At the DFT-r2SCAN level, AuCu (Pmmn, #59) shows a volume per atom of 14.7 A^3/atom. Measurements on AuCu (P4/mmm) find a volume of 14.39 Å³/atom (diffraction).

At the DFT-r2SCAN level, MgCdHg2Te4 (I-42m, #121) (remark: doubtful: two programs disagree under PBEsol) shows an orientation-averaged phonon thermal conductivity at 300 K of 0.987 W/m-K, a lattice thermal conductivity perpendicular to the c axis at 300 K of 1.084 W/m-K, a κL along the c axis at 300 K of 0.794 W/m-K and a lattice thermal conductivity (κxx + κyy + κzz)/3 at 300 K with one isotope per element of 0.992 W/m-K.

According to DSH, GaS (Pnnm) has a calculated Eg^dir of 3.265 eV. When GaS (P63/mmc) is measured, the smallest direct gap is 3.05 eV.

According to DFT-r2SCAN, SrHfCuAs2 (I-4m2, #119) (remark: without LO-TO splitting) has a highest Γ-point phonon frequency of 227 1/cm.

According to DFT-r2SCAN, Nb2WC2 (R3m, #160) has an enthalpy of formation of -0.47 eV atom⁻¹.

At the rVV10 level, Sn2Se3 (tin sesquiselenide) (R-3m, #166) (remark: without LO-TO splitting) shows a highest Γ-point phonon frequency of 188 1/cm.

According to DFT-HSE06, HgZn3S2Te2 (P3m1) has a calculated Eg^dir of 0.198 eV.

According to r2SCAN+D4, ordered MgS0.6Se0.4 (Cm, #8) has a calculated Eg of 3.58 eV.